With DFT-PBE, we obtain for B2 RuZr (space group Pm-3m) a volume per atom of 17.6 Å³/atom. When RuZr (Pm-3m) is measured, the volume is 17.21 Å³/atom (diffraction).
With Stillinger-Weber (force field), we obtain for Cd6HgTe7 (space group R3m) (+1.5% uniaxial strain along [0001]) a volume per atom of 34.2 Å³/atom.
Calculations on Fe (space group Fm-3m) with DFT (LDA) yield a crystal density of 9.635 g cm⁻³, an average distance from each atom to its closest neighbor of 2.388 Å, a unit-cell parameter a of 3.377 Å and a shortest distance between iron and a neighbouring atom of 2.388 Å. In experiments on Fe (bc cubic, Im-3m), the density is 7.86 g/cm³ (293 K).
Calculations on AlAsGaSb (space group P3m1) with DFT-r2SCAN yield a bulk modulus of 64 GPa.
Calculations on Li2Se2V (space group P-4m2) (+4.5% shear strain between [001] and [100]) with DFT-PBEsol yield a magnetization M of 0.60 μB/atom.
With PBEsol+SOC, we obtain for ordered Sn0.5Ge0.5 (space group I-4m2) a volume per atom of 22.6 Å³/atom.
Calculations on Cd4HgSe5 (space group P3m1) with DFT-r2SCAN yield a volume per atom of 29.1 Å³/atom.
Calculations on zinc-blende cadmium monosulfide (space group F-43m) with DFT-PBE yield a crystal density of 4.635 g cm⁻³, an average distance from each atom to its closest neighbor of 2.562 Å, a unit-cell parameter a of 5.916 Å and a mean distance d_avg of the 4 nearest atoms from the S site of 2.562 Å. Experiment gives it a density of 4.82 g/cm³ (cubic) and a = 5.83 Å (cF8).
With SevenNet-l3i5 (machine-learned potential), we obtain for Na2PtZn (space group P4/mmm) (remark: without LO-TO splitting) a top zone-centre optical mode of 313 1/cm.
Calculations on ordered Cd0.5Zn0.5O (space group R3m) with DFT-PBEsol yield a volume per atom of 13.7 Å³/atom.
Calculations on Mg4S2SeTe (space group P3m1) (-4.5% biaxial strain in the (0001) plane) with DFT-PBE (remark: doubtful) yield an average ε∞ of 4.774 and a long-wavelength index of refraction (isotropic average) of 2.185.
Calculations on AgLuS2 (space group R-3m) with vdW-DF yield a G_Hill of 13.63 GPa, an E_Hill of 38.05 GPa, an elastic stiffness constant C11 of 117.0 GPa, an elastic stiffness constant C12 of 42.75 GPa and an elastic stiffness constant C13 of 42.68 GPa.
Calculations on IrRu6 (space group P-3m1) (+1.6% biaxial strain in the (10-10) plane, other dimensions held) with DFT-PBEsol yield an electronic density of states near the Fermi level (within about 0.4 eV) of 0.870 states/eV per atom, a strain energy Es of 17.11 meV per atom and an average in-plane stress (tensile positive) of 12.61 GPa.
With DFT-r2SCAN, we obtain for zinc-blende gallium(III) antimonide a volume per atom of 28.7 Å³/atom.
Calculations on KLaO6TiZr (space group I-4) (+3% biaxial strain in the (001) plane, other dimensions held) with PET-MAD-S 1.6 (machine-learned potential) yield a strain energy Es of 25.14 meV per atom and an average in-plane stress (tensile positive) of 9.759 GPa.
Calculations on cerium monotelluride (space group Fm-3m) with SCAN (remark: doubtful: the cell isn't fully relaxed; without LO-TO splitting) yield a top zone-centre optical mode of 159 1/cm.
Calculations on a two-dimensional structure of MoSeTe (+1.2% biaxial strain in its plane) with DFT-PBEsol yield a lowest zone-center optical phonon frequency (negative if imaginary) of 136.9 1/cm.
With rSCAN, we obtain for yttrium orthotantalate (space group P-4m2) (remark: doubtful: it includes the strain energy of another functional's geometry) a formation energy per atom of -3.38 eV per atom. When YTaO4 (M' monoclinic, P2/c) is measured, the formation enthalpy is -2067 kJ/mol (powder, 298 K, oxide melt solution calorimetry with literature oxide enthalpies).
Calculations on AsLiSe2 (space group C2/m) (started as P-1) with PBE+D3 yield a formation energy per atom of -0.59 eV per atom.
Calculations on Bi2GeMnTe5 (space group P3m1) with HSE03 yield a calculated energy gap of 0.82 eV.
Calculations on ordered In0.25Ga0.75P (space group R3m) (-1.2% uniaxial strain along [1-100]) with DFT-PBE yield a conduction-band effective mass of 0.09 m_0.
With DFT-PBE, we obtain for a two-dimensional structure of CdSe2Sn (+3% uniaxial strain along a shortest lattice vector) (remark: doubtful) an electron affinity of 4.35 eV.
Calculations on Al2Cu5Ni (space group R-3m) (-1% biaxial strain in the (11-20) plane) with MACE-MPA-0 (machine-learned potential) yield a volume per atom of 12.1 Å³/atom.
Calculations on CoNi6Pt (space group Fm-3m) with WC yield a calculated energy gap of 0.00 eV.
Calculations on Ge3SeTe2 (space group C2/m) with DFT-PBEsol yield a volume per atom of 24.2 Å³/atom.
With DFT-PBE, we obtain for β-Si3N4 (space group P63/m) (+1.5% biaxial strain in the (0001) plane) a strain energy Es of 7.955 meV per atom and an average in-plane stress (tensile positive) of 7.820 GPa.
Calculations on Al3As3InSb (space group Ima2) (on the lattice of GaAl3As3Sb) with DFT-PBE yield a directionally averaged hole effective mass (harmonic mean) of 0.245 m_0.
Calculations on WSSe (space group P-6m2) (-1.6% biaxial strain in the (0001) plane) with PET-MAD-S 1.6+D3(BJ) (machine-learned potential) yield a volume per atom of 18.8 Å³/atom.
Calculations on B2Ga4N3Sb3 (space group Cm) with DFT-PBEsol yield a formation energy per atom of 0.03 eV per atom.
Calculations on AgO3TeTl (space group Iba2) (+1.12% shear strain between [100] and [010]) with DFT-r2SCAN yield a directionally averaged hole effective mass (harmonic mean) of 3.554 m_0.
Calculations on sphalerite-type cadmium(II) selenide with PBE+D3(BJ) yield a G_Hill of 13.64 GPa, an E_Hill of 37.54 GPa, an elastic stiffness constant C11 of 60.23 GPa, an elastic stiffness constant C12 of 45.44 GPa and an elastic stiffness constant C44 of 20.54 GPa. When CdSe (F-43m) is measured, the Young's modulus is 53 GPa (film, on GaSb (211)B substrate, nanoindentation). When CdSe (P63mc) is measured, the shear modulus is 15.3 GPa.
Calculations on beta-Fe2O5P (-1% uniaxial strain along [110]) with DFT-r2SCAN yield a magnetization M of 0.00 μB/atom.